Simulation summary

rhombohedral Sc₂Ni₃Pt [R3̄m] | HSE06 | calculated band gap: 0.0 eV
hexagonal TiSn [P6₃/mmc] | MS2 (remark: doubtful: it includes the strain energy of another functional's geometry) | E_form: -0.2 eV per atom
beta-BeO | LDA | average volume per atom: 7 Å3/atom [experiment: volume = 6.97 Å³/atom (diffraction)]
tetragonal MgZnGe₂P₄ [I4̄] | GGA-PBEsol (remark: doubtful) | mean electronic dielectric constant ε∞: 11.16 | polarization-averaged long-wavelength refractive index: 3.341
trigonal Zr₂NbC₂N [P3̄m1] | GGA-PBEsol (remark: without LO-TO splitting) | maximum zone-center phonon frequency (no LO-TO splitting): 614 cm^-1
rhombohedral Na₂InSbBr₆ [R3] | GGA-PBEsol | εs: 19
Rb2Au2Se3S [Amm2] | GGA-PBEsol | electron effective mass m*: 0.64 m₀
GaN | evGW0@r2SCAN | calculated band gap: 3.4 eV [experiment: band gap = 3.45 eV (wurtzite, 298 K)]
orthorhombic NbVO₅ [Pmn2₁], ε_biax = +0.8% in the (001) plane | r²SCAN | strain energy Es: 0.862 meV/atom | average in-plane stress (tensile positive): 1.295 GPa
tetragonal ScRh₂NiB [P4/mmm], ε_biax = +1.5% in the (110) plane | GGA-PBEsol | average volume per atom: 13 Å3/atom
tetragonal ZrRh₂Ag [P4/mmm] | HSE06 | E_form: -0.6 eV per atom
tetragonal Cd₂Cu [P4/mmm] | MACE-MPA-0 (machine-learned potential) | E_form: 0.0 eV per atom
monoclinic MgB₂SeS₃ [Cm], ε_biax = +1.5% in the (100) plane | HSE06 | average volume per atom: 19 Å3/atom
1T-PtS2 [P-3m1] | HSE06+D3 | calculated band gap: 1.3 eV [experiment: band gap = 0.95 eV (layer-type structure)]
CaCo2Si2 [I4/mmm], -1.2% biaxial strain in the (001) plane | PET-MAD-S 1.6 (machine-learned potential) | strain energy Es: 3.392 meV/atom | average in-plane stress (tensile positive): -3.106 GPa
monoclinic Ba₂MgIn₃ [Cm], ε_biax = +0.75% in the (001) plane | r²SCAN (remark: without LO-TO splitting) | maximum zone-center phonon frequency (no LO-TO splitting): 210 cm^-1
tetragonal TiGeO₄ [I4̄m2] | PET-MAD-S 1.6 (machine-learned potential) | alloy formation enthalpy from the I41/amd parent compounds TiO₂ and GeO₂: 24.84 meV/atom
hexagonal Zr₄SnC₂As [P6̄m2] | SG4 | average volume per atom: 17 Å3/atom
tetragonal HfNbAg [P4/nmm] | GGA-PBEsol | E_form: -0.1 eV per atom
monoclinic B₄N₃P [Cm], ε_biax = -0.5% in the (001) plane | vdW-DF2 | calculated smallest direct gap: 1.802 eV
rhombohedral NaNCO [R3m], at p = 10 GPa | r²SCAN | average volume per atom: 11 Å3/atom [experiment: NaNCO (R3m) at ambient pressure: volume = 13.93 Å³/atom (diffraction)]
Al5P4As [I-4m2] | r²SCAN | E_form: -0.7 eV per atom
Pb3PtS7Te [R3m] | Hartree-Fock | average volume per atom: 31 Å3/atom
hexagonal Hf₆NiGe₂ [P6̄2m] | optB86b-vdW | density of states N(E) averaged over approximately EF ± 0.2 eV: 0.934 states/eV per atom